Computed values

monoclinic (BF3)3(OF2)2 (C2, #5), pH: 7
functional: a Pourbaix diagram (r²SCAN+rVV10, with tabulated energies of ions and oxides)
driving force to decompose in water at pH 7 and 1.23 V: 1.13 eV per atom
share of its atoms other than O and H that dissolve or leave as gas at pH 7 and 1.23 V: 100 %
volume of the solids with oxygen that it turns into at pH 7 and 1.23 V, over its own: 0.0

cubic Li2MgGa (F-43m, #216), pH: 7
functional: a Pourbaix diagram (r²SCAN, with tabulated energies of ions and oxides)
driving force to decompose in water at pH 7 and 1.23 V: 4.82 eV per atom
share of its atoms other than O and H that dissolve or leave as gas at pH 7 and 1.23 V: 75 %
volume of the solids with oxygen that it turns into at pH 7 and 1.23 V, over its own: 0.4

Ba5Bi6O18 (C2/m), pH: 7
functional: a Pourbaix diagram (r²SCAN, with tabulated energies of ions and oxides)
driving force to decompose in water at pH 7 and 1.23 V: 0.23 eV per atom
share of its atoms other than O and H that dissolve or leave as gas at pH 7 and 1.23 V: 46 %
volume of the solids with oxygen that it turns into at pH 7 and 1.23 V, over its own: 0.5